DFT results

cesium metaphosphate (space group P212121)
functional: r2SCAN0
formation energy per atom: -2.50 eV atom⁻¹
lab value: CsPO3 (P21/c): formation enthalpy -1241 kJ/mol (298.15 K, National Bureau of Standards evaluation)

In2SnO2 (space group P-3)
functional: r2SCAN+rVV10
formation energy per atom: -1.20 eV atom⁻¹

Ba3IrO5 (space group P4/mbm)
functional: DFT (r2SCAN)
formation energy per atom: -2.27 eV atom⁻¹

Pa2SbTe (space group P63/mmc)
functional: r2SCAN+rVV10
formation energy per atom: -0.64 eV atom⁻¹

MgSc2TaS6 (space group P-1)
functional: r2SCAN+rVV10
formation energy per atom: -1.77 eV atom⁻¹

Ba2MoO4 (space group Pnma)
functional: DFT (r2SCAN)
formation energy per atom: -2.54 eV atom⁻¹

CaZrSe3 (space group P21/m)
functional: DFT (r2SCAN)
formation energy per atom: -1.85 eV atom⁻¹

Y2AgCuO4 (space group P-6m2)
functional: r2SCAN+rVV10
formation energy per atom: -2.56 eV atom⁻¹

Cu2Se3 (space group C2/m)
functional: r2SCAN+rVV10
formation energy per atom: -0.15 eV atom⁻¹

La2PtBiSb (space group R3m)
functional: r2SCAN+D4
formation energy per atom: -1.30 eV atom⁻¹

HfTi2O6 (space group C2/m)
functional: DFT (r2SCAN)
formation energy per atom: -3.44 eV atom⁻¹

HfNbSi2 (space group Pc)
functional: DFT (r2SCAN)
formation energy per atom: -0.73 eV atom⁻¹

TaIrSe4 (space group Pmn21)
functional: r2SCAN+rVV10
formation energy per atom: -0.75 eV atom⁻¹

LuGaO (space group Pc)
functional: DFT (r2SCAN)
formation energy per atom: -2.29 eV atom⁻¹

Ge3O5 (space group Pmn21)
functional: DFT (r2SCAN)
formation energy per atom: -1.65 eV atom⁻¹

Sc3MoO6 (space group R-3)
functional: r2SCAN+U
formation energy per atom: -3.42 eV atom⁻¹